Computed values

trigonal ZrSnPtS6 [P3m1] (applied [11-20]–[1-100] shear of +2.25%) was studied in HSE06+D3(BJ) (remark: without LO-TO splitting), where its top optical phonon equals 384 cm-1.
rhombohedral CuAlSi2O6 [R32] was studied in SevenNet-0 (machine-learned potential) (remark: without LO-TO splitting), where its top optical phonon equals 821 cm-1.
Within r2SCAN, Nb5Zn [Cmmm] (remark: without LO-TO splitting) is found to have a top optical phonon of 233 cm-1.
Ga5N4Sb [Imm2] (on the lattice of Ga5N4As) was studied in PBEsol (remark: without LO-TO splitting), where its top optical phonon equals 674 cm-1.
Within PBEsol, rhombohedral TiTaMo2O6 [R3] (in the TiVMo2O6 lattice) (remark: doubtful: it relaxed to a cell whose proportions differ from the given one's by over 8%; without LO-TO splitting) is found to have a top optical phonon of 680 cm-1.
orthorhombic Mo3AlGa2Sb3 [Fmm2] (biaxially strained by -1.6% in the (100) plane) was studied in PET-OMAD-S (machine-learned potential) (remark: without LO-TO splitting), where its top optical phonon equals 340 cm-1.
Within MACE-MPA-0 (machine-learned potential), tetragonal CoNi2Ga [P4/mmm] (in the PtNi2Ga lattice) (remark: without LO-TO splitting) is found to have a top optical phonon of 192 cm-1.
monoclinic FrGaS2 [C2/c] was studied in r2SCAN (remark: without LO-TO splitting), where its top optical phonon equals 389 cm-1.
Within SevenNet-l3i5 (machine-learned potential), hexagonal CdTe ((11-20) biaxial strain, ε∥ = +3%, ε⊥ = 0) (remark: without LO-TO splitting) is found to have a top optical phonon of 118 cm-1. Experimentally, unstrained CdTe (F-43m) has a highest zone-centre phonon of 141 cm⁻¹ (Raman scattering).
monoclinic ordered Na0.4K0.6Br [C2/m] (in the Na2Tl3Br5 lattice) was studied in PBEsol (remark: without LO-TO splitting), where its top optical phonon equals 150 cm-1.
Within PBEsol, trigonal HfNi2P2 [P-3m1] (remark: without LO-TO splitting) is found to have a top optical phonon of 386 cm-1.
monoclinic In2SnBi2 [C2/m] (biaxially strained by +1% in the (100) plane) was studied in PBEsol (remark: without LO-TO splitting), where its top optical phonon equals 108 cm-1.
Within PET-OMAD-S (machine-learned potential), rhombohedral CaZnGa2 [R-3m] (remark: without LO-TO splitting) is found to have a top optical phonon of 209 cm-1.
Within PBEsol, tetragonal SrNiGe3 [I4mm] (remark: without LO-TO splitting) is found to have a top optical phonon of 242 cm-1.
Within PBEsol, tetragonal CdZnGeSe4 [I-4] (ε_[100] = -1.2%, uniaxial) (remark: without LO-TO splitting) is found to have a top optical phonon of 277 cm-1.
L12 MnNi3 [Pm-3m] (ε_[001] = -1%, uniaxial) was studied in MEAM (force field) (remark: without LO-TO splitting), where its top optical phonon equals 323 cm-1.
cubic MgY3N [Pm-3m] (biaxially strained by +3% in the (001) plane) was studied in PET-OMAD-S (machine-learned potential) (remark: without LO-TO splitting), where its top optical phonon equals 388 cm-1.
Within r2SCAN, stannite-type Cu2ZnSiTe4 (under 3 GPa pressure) (remark: without LO-TO splitting) is found to have a top optical phonon of 366 cm-1.
Within CHGNet 0.3.0 (machine-learned potential), tetragonal ordered Pd4Te0.5S0.5 [P-4] (remark: without LO-TO splitting) is found to have a top optical phonon of 239 cm-1.
SrW2O6 [C2/m] was studied in HISS+SOC (remark: without LO-TO splitting), where its top optical phonon equals 822 cm-1.
Within SevenNet-l3i5 (machine-learned potential), tetragonal Al4NiZn3 [P4/mmm] (remark: without LO-TO splitting) is found to have a top optical phonon of 319 cm-1.
Within PBEsol, LiAgCu [P3m1] (remark: without LO-TO splitting) is found to have a top optical phonon of 376 cm-1.
cubic NiAlGe [F-43m] (under 8 GPa pressure) was studied in r2SCAN (remark: without LO-TO splitting), where its top optical phonon equals 324 cm-1.
orthorhombic RaAg2Cl6 [Immm] was studied in HSE06 (remark: doubtful: it relaxed to a cell whose proportions differ from the given one's by over 8%; without LO-TO splitting), where its top optical phonon equals 309 cm-1.